First-principles data

Task: estimate the DFT-LDA result for substitutional In on the Al site (InAl) in Ga3AlP2As2 (No. 38) (1 in 4).
Answer: theoretical widest gap near the Fermi level 0.898 eV and theoretical gap between filled and empty levels 0.898 eV

Task: estimate the DFT (PBEsol) result for substitutional Fe on the Mn site (FeMn) in NaMnCl3 (sodium manganese trichloride) (No. 148) (1 in 6).
Answer: theoretical widest gap near the Fermi level 0.968 eV and theoretical gap between filled and empty levels 0.071 eV

Task: estimate the DFT (PBEsol) result for a neutral In antisite on the Sc site (InSc) (site 2 of 2) in scandium indium nitride Sc2InN3 (No. 15) (36-atom cell).
Answer: theoretical widest gap near the Fermi level 1.518 eV and theoretical gap between filled and empty levels 1.518 eV

Q: What does HSE06 hybrid DFT give for a neutral Y vacancy (VY) in magnesium yttrium bismuth oxide Mg2YBiO6 (No. 146) (40-atom cell) (remark: doubtful)?
A: The theoretical widest gap near the Fermi level is 2.111 eV.

Q: What does DD-RSH-CAM give for substitutional Fe on the Zn site (FeZn) in wurtzite-stannite copper zinc silicon selenide (1 in 4)?
A: The theoretical widest gap near the Fermi level is 2.210 eV, the theoretical gap between filled and empty levels is 2.210 eV, the net spin moment of the cell is 4 μB and the largest spin moment on one atom is 3.739 μB.
Measurements on Cu2ZnSiSe4 (Pmn21) find a band gap of 2.35 eV (roughly, a direct gap, at room temperature, by electrolyte electroreflectance, on a single crystal).

Q: What does GW (G0W0@r2SCAN) give for a neutral H interstitial defect (H_i) in NaCl-type strontium sulfide (32-atom cell) (remark: doubtful)?
A: The theoretical widest gap near the Fermi level is 1.923 eV.
Experiment gives undoped SrS (Fm-3m) a band gap of 4.32 eV (an indirect gap, at an unstated temperature).

Task: estimate the r2SCANh result for substitutional Au on the Co site (AuCo) in cobalt osmium fluoride CoOsF6 (No. 148) (1 in 4).
Answer: theoretical widest gap near the Fermi level 0.940 eV, theoretical gap between filled and empty levels 0.174 eV, net spin moment of the cell 18 μB and largest spin moment on one atom 2.751 μB

Task: estimate the HSE06 hybrid DFT result for Ge2Si (No. 8).
Answer: theoretical widest gap near the Fermi level 0.806 eV and theoretical gap between filled and empty levels 0.806 eV

Q: What does DFT (PBEsol) give for CuH3NCl (No. 199)?
A: The theoretical widest gap near the Fermi level is 2.164 eV and the theoretical gap between filled and empty levels is 2.164 eV.

Q: What does DSH give for CdHgC4N4Se4 (No. 1)?
A: The theoretical widest gap near the Fermi level is 4.512 eV and the theoretical gap between filled and empty levels is 4.512 eV.

Task: estimate the HSE06 hybrid DFT result for chalcopyrite CuBSe2.
Answer: theoretical widest gap near the Fermi level 2.425 eV and theoretical gap between filled and empty levels 2.425 eV

Q: What does HSE06 hybrid DFT give for a neutral Cd vacancy in CsAuCdSe2 (C2/m) (30-atom cell)?
A: The theoretical widest gap near the Fermi level is 2.238 eV, the theoretical gap between filled and empty levels is 0.041 eV and the largest spin moment on one atom is 0.284 μB.